## NbTaSiGe (Pmmm)
PET-MAD-S 1.6 (machine-learned potential) results
GH: 62.22 GPa
modulus of elasticity (Hill average): 165.2 GPa
Poisson's ratio (Voigt–Reuss–Hill average): 0.327
polycrystalline P-wave velocity: 5.056 km/s
transverse acoustic velocity vT in polycrystalline form: 2.562 km/s
elastic Debye temperature θD: 336.5 K

## Hf2TaS5Se (P3m1)
LDA results
average DOS within approximately ±0.2 eV of the Fermi level: 0.290 states/eV per atom

## KLi2AuO2 (I4mm)
mBJ results
remark: doubtful
directionally averaged hole effective mass (harmonic mean): 2.391 mₑ

## Zr2Si3C4Ge (P3m1)
LAK results
remark: doubtful: it includes the strain energy of another functional's geometry
formation energy per atom: -0.07 eV atom⁻¹

## YInGa4N6 (Cm)
HSE06@PBE results
remark: doubtful: the step to a band edge, which was taken from another method's bands, may not hold here
computed band gap Eg: 2.44 eV

## TiBiFe2O6 (R3)
LDA (VWN) results
computed band gap Eg: 0.00 eV

## InGaN2 (R-3m)
HSE06@PBE results
computed direct gap Eg,dir: 1.657 eV
expt.: In0.5Ga0.5N (alloy, wurtzite, P63mc): band gap = 1.75 eV (film, 295 K, optical absorption)

## Pd6SnGeSi (P-6)
PBE results
average DOS within approximately ±0.2 eV of the Fermi level: 0.218 states/eV per atom

## PbGe3 (C2/m)
PET-OMat-S (machine-learned potential) results
GH: 23.35 GPa
modulus of elasticity (Hill average): 59.80 GPa
Poisson's ratio (Voigt–Reuss–Hill average): 0.281
polycrystalline P-wave velocity: 3.517 km/s
transverse acoustic velocity vT in polycrystalline form: 1.941 km/s
elastic Debye temperature θD: 210.9 K

## Fe6GaBi (P-6m2), AFM stacking of FM (0001) layers
PBE results
average DOS within approximately ±0.2 eV of the Fermi level: 1.040 states/eV per atom
electron spin polarization in an energy window around EF: 3.24 %
largest on-site spin moment: 1.938 μB

## TaPt4S10 (C2/m)
PBE+D3(BJ) results
shortest S nearest-neighbour distance: 2.375 Å
longest S bond length in the first coordination shell: 2.484 Å

## Li2FeGe2O6 (Fdd2)
r²SCAN results
net spin moment: 0.36 Bohr magnetons per atom